Calculated properties

4H-SiC (P63mc), N substituting for C (site 2 of 2), 1 in 16 / r2SCAN (remark: doubtful) / total magnetization of the cell: 0.186 Bohr magnetons / maximum site-projected spin moment: 0.013 Bohr magnetons
SrCl2 (Pnnm), (010) surface, 13.3 Å film / PBEsol / conduction band minimum below the vacuum level: 2.50 eV
LaPd2Ge2 (I4/mmm, No. 139), neutral interstitial oxygen atom, pure-element reservoirs, 25-atom supercell / SevenNet-l3i5 (machine-learned potential) / defect formation energy: -1.89 eV
MoNi (P4/mmm, No. 123) / SevenNet-l3i5 (machine-learned potential) / compression modulus: 281 GPa
InAlSbAs (P3m1, No. 156) / PBEsol / mean atomic volume: 28.6 Å³ per atom
CdZnSeTe (R3m, No. 160), (11-20) face, 6.6 Å thick / WC / ionization potential (IP): 5.39 eV
rock-salt RbBr (Fm-3m), (001) surface, 13.6 Å film / PBEsol / ionization potential (IP): 5.87 eV
ordered Si0.125Ge0.875 (R3, No. 146) / PBE / mean atomic volume: 21.5 Å³ per atom
stishovite (silicon(IV) oxide) (P42/mnm, No. 136) / MACE-MPA-0 (machine-learned potential) / formation energy from the elements: -2.78 eV atom⁻¹; vs lab value: formation enthalpy -874.4 kJ/mol (stishovite, 298 K)
NbW3Se2S6 (Pm, No. 6) / r2SCAN+D3(BJ) / crystallographic density D_x: 7.178 g/cm³ / mean distance to the closest neighbouring atom: 2.441 Å / length of lattice vector a: 5.855 Å / b-axis lattice constant: 3.248 Å / unit-cell edge length c: 12.21 Å / conventional unit cell angle β: 97.73 °
Sr3LaSi8 (C222) / LDA / crystallographic density D_x: 4.059 g/cm³ / mean distance to the closest neighbouring atom: 2.577 Å / length of lattice vector a: 6.145 Å / b-axis lattice constant: 13.57 Å / unit-cell edge length c: 6.149 Å / average distance d_avg from Sr to the 12 nearest atoms: 3.231 Å
HfZr2S6 (C2/m, No. 12), antimony substituting for zirconium, Sb doping level: 16.7% / PBE+D3(BJ) (remark: doubtful: the moment doesn't fit the electron count, so bands are partly filled on this k-mesh) / total magnetization of the cell: 0.538 Bohr magnetons / maximum site-projected spin moment: 0.061 Bohr magnetons
cubic barium metastannate (Pm-3m, No. 221), gold substituting for barium, Au doping level: 25% / r2SCAN / calculated largest energy gap near the Fermi level: 0.744 eV / calculated HOMO-LUMO gap: 0.744 eV; vs lab value: undoped BaSnO3 (Pm-3m): band gap 3.15 eV (powder, diffuse reflectance)
ScInGaN3 (P3m1), O substituting for N (next to 3 Ga and 3 Sc), 3.7% O / PBEsol / length of lattice vector a: 3.163 Å / unit-cell edge length c: 7.676 Å / avg. dopant–NN distance (6 neighbors): 2.273 Å / relative change in volume per atom: 0.469 %
Li3Zn (Fm-3m), Bi substituting for Zn, 1 in 8 / MACE-MPA-0 (machine-learned potential) / substitution energy E_sub: -1.41 eV
rhombohedral germanium(II) selenide, two-dimensional crystal, layer number N = 1 / rev-vdW-DF2 / formation energy from the elements: -0.08 eV atom⁻¹
InGa4As3Sb2 (Imm2, No. 44) / PET-OMat-S (machine-learned potential) / polycrystalline shear modulus in the Voigt-Reuss-Hill approximation: 28.96 GPa / isotropic Young's modulus in the Voigt–Reuss–Hill (VRH) scheme: 72.66 GPa / Poisson's ratio from the Hill-averaged bulk and shear moduli: 0.255 / H_V (empirical estimate): 4.373 GPa / longitudinal acoustic velocity (polycrystalline average): 4.104 km s⁻¹ / v_t (polycrystal): 2.355 km s⁻¹
bcc wolfram, (111) face, 3.6 Å thick / PBE / workfunction: 4.23 eV; vs lab value: work function 4.49 eV (bcc, (111) face, mean of 11 values, field emission)
Sn3ZnO4 (Pmm2, No. 25), chlorine substituting for oxygen (next to 2 Zn), 1 out of 16 / LDA (remark: doubtful) / total magnetization of the cell: 0.000 Bohr magnetons / maximum site-projected spin moment: 0.000 Bohr magnetons
In3GaP2As2 (Fmm2, No. 42) / SevenNet-0 (machine-learned potential) / compression modulus: 53 GPa
SrCa3O4 (R-3m), (11-20) surface, 8.6 Å film / PBEsol / specific surface energy: 1.48 J/m2
NaLiNb2O6 (C2/c, No. 15) / PBEsol / total (electronic + ionic) dielectric constant: 14.2
WC-type niobium(III) nitride, (11-20) face, 8.9 Å thick / PBE / mean distance to the closest neighbouring atom: 2.155 Å / slab thickness between the outermost nuclei: 7.201 Å / minimum atomic pair distance r_min: 2.053 Å
InAlS3 (P63/mmc), neutral In interstitial, 30-atom cell, from the pure elements / r2SCAN (remark: doubtful: it includes the strain energy of another functional's geometry) / defect formation energy: 3.21 eV
TaNbVN3 (P3m1, No. 156), neutral vanadium-on-tantalum antisite defect, pure-element reservoirs, 24-atom supercell / SCAN (remark: doubtful: it includes the strain energy of another functional's geometry) / defect formation energy: -0.21 eV
TiMnB (Fmmm, No. 69) / PBEsol / DOS near E_F (about ±0.4 eV): 0.820 states/eV per atom
Tl4C2TeSe (R3m) / PET-MAD-S 1.6 (machine-learned potential) / formation energy from the elements: 0.73 eV atom⁻¹
Fe4Co (I4/mmm, No. 139), (001) face, 21.1 Å thick / PBEsol / maximum site-projected spin moment: 2.883 Bohr magnetons
ZrSiC2 (P3m1, No. 156), neutral vacant zirconium site (site 2 of 3), periodic cell with 36 atoms / PBE (remark: doubtful) / total magnetization of the cell: 0.483 Bohr magnetons / maximum site-projected spin moment: 0.062 Bohr magnetons
ordered Hf0.5Zr0.5O2 (I41/a, No. 88) / PBE / calculated energy band gap: 4.35 eV
LiAlBr4 (Cmmm), (100) surface, 8.4 Å film / PBEsol / ionization potential (IP): 6.18 eV
Sn4S4Se3Te (P3m1, No. 156), neutral tin-on-sulfur antisite defect (site 3 of 4), pure-element reservoirs, 36-atom supercell / LDA (remark: doubtful: it includes the strain energy of another functional's geometry) / defect formation energy: 1.50 eV